DFT results

formula	symmetry	case	theory	ΔEf [eV/atom]	observed
rhombohedral K4MnOF4	R3m, no. 160	-	r²SCAN	-2.66	-
tetragonal neodymium tetraboride	P4/mbm, no. 127	-	GGA-PBE	-0.56	formation enthalpy = -266 kJ/mol (give or take 0.016, at 298 K)
monoclinic La8(CN2)11I2	C2/m, no. 12	-	r2SCAN+rVV10	-0.99	-
Bi8B27O36F9	P1	no spin	r2SCAN+rVV10	-2.34	-
trigonal IrAsI	P-3m1, no. 164	-	r2SCAN+D3	-0.22	-
Hf5Si3B	P63/mcm	-	r2SCAN+rVV10	-0.83	-
triclinic KLiS2O7	P1, no. 1	-	r²SCAN	-1.77	-
monoclinic NbPdP8	C2, no. 5	-	r²SCAN	-0.24	-